{"compound": "Zr₂MoC₂", "space_group": "P4/mbm", "method": "PET-OMAD-S (machine-learned potential)", "volume [Å^3/atom]": 13}
{"compound": "Co₂NiIrAl₄", "space_group": "Pmm2", "method": "MACE-MPA-0 (machine-learned potential)", "volume [Å^3/atom]": 12}
{"compound": "Ni2In-type MnFeGe", "system": "+3% uniaxial strain along [1-100]", "method": "MACE-MPA-0 (machine-learned potential)", "volume [Å^3/atom]": 13}
{"compound": "Sr₂Au₂CoO₂Se₂", "space_group": "I4/mmm", "method": "DFT-PBEsol", "volume [Å^3/atom]": 17}
{"compound": "Zr₂Pt₂Se₅Te₃", "space_group": "P3m1", "system": "-1.2% biaxial strain in the (0001) plane", "method": "r²SCAN+D3(BJ)", "volume [Å^3/atom]": 25}
{"compound": "Rb₃CoH₆", "space_group": "Fm-3m", "method": "DFT (LDA)", "volume [Å^3/atom]": 14}
{"compound": "KMgBiCl6", "space_group": "P312", "system": "at 3 GPa", "method": "PBEsol+D3(BJ)", "volume [Å^3/atom]": 25}
{"compound": "α-divanadium pentoxide", "experiment": "volume 12.80 Å³/atom (292 K, diffraction)", "method": "vdW-DF-C09", "volume [Å^3/atom]": 12}
{"compound": "Al₅NPSb₃", "space_group": "Cm", "method": "SevenNet-l3i5 (machine-learned potential)", "remark": "doubtful: it relaxed to a cell whose proportions differ from the given one's by over 8%", "volume [Å^3/atom]": 23}
{"compound": "Sc₃Au₂Si₄", "space_group": "C2/m", "method": "DFT-PBEsol", "volume [Å^3/atom]": 17}
{"compound": "Ge₆SSe₃Te₂", "space_group": "P3m1", "system": "+1% biaxial strain in the (0001) plane", "method": "PET-MAD-S 1.6 (machine-learned potential)", "volume [Å^3/atom]": 25}
{"compound": "Nb₆V", "space_group": "R-3", "method": "DFT-PBEsol", "volume [Å^3/atom]": 17}
{"compound": "In₃Al₂P₃As₂", "space_group": "R3m", "system": "-1.2% biaxial strain in the (0001) plane", "method": "GFN1-xTB (tight binding)", "volume [Å^3/atom]": 24}
{"compound": "PtPd₃", "space_group": "Cmmm", "method": "DFT-PBEsol", "volume [Å^3/atom]": 15}
{"compound": "Sr₂SiGeH₁₂", "space_group": "R-3m", "system": "-1.2% biaxial strain in the (0001) plane", "method": "MACE-MPA-0+D3(BJ) (machine-learned potential)", "volume [Å^3/atom]": 10}
{"compound": "CaLaPd₂As₂", "space_group": "P-3m1", "system": "-0.75% biaxial strain in the (0001) plane", "method": "SevenNet-l3i5 (machine-learned potential)", "volume [Å^3/atom]": 22}
{"compound": "SrLi6Zn4", "space_group": "P-6m2", "method": "MACE-MPA-0 (machine-learned potential)", "volume [Å^3/atom]": 19}
{"compound": "MoWRh₂Co₄", "space_group": "Amm2", "method": "DFT-PBEsol", "volume [Å^3/atom]": 12}
{"compound": "Ir₂NiCu₂Al₅", "space_group": "Cm", "system": "+3% biaxial strain in the (010) plane", "method": "DFT-r2SCAN", "volume [Å^3/atom]": 15}
{"compound": "MoCo₄Al₅", "space_group": "P4/mmm", "system": "-2% biaxial strain in the (100) plane", "method": "MACE-MPA-0 (machine-learned potential)", "volume [Å^3/atom]": 12}
{"compound": "TiSiC₂", "space_group": "P-4m2", "method": "DFT-r2SCAN", "volume [Å^3/atom]": 12}
{"compound": "TiNbV₂N₄", "space_group": "P4/mmm", "system": "-2% biaxial strain in the (110) plane", "method": "GFN1-xTB (tight binding)", "volume [Å^3/atom]": 8}
{"compound": "RbLiGeF₆", "space_group": "P312", "method": "PET-MAD-S 1.6 (machine-learned potential)", "volume [Å^3/atom]": 15}
{"compound": "Au5Sn", "space_group": "R32", "system": "+1.5% biaxial strain in the (0001) plane", "experiment": "unstrained Au5Sn (R32): volume 17.88 Å³/atom (diffraction)", "method": "DFT-PBEsol", "volume [Å^3/atom]": 18}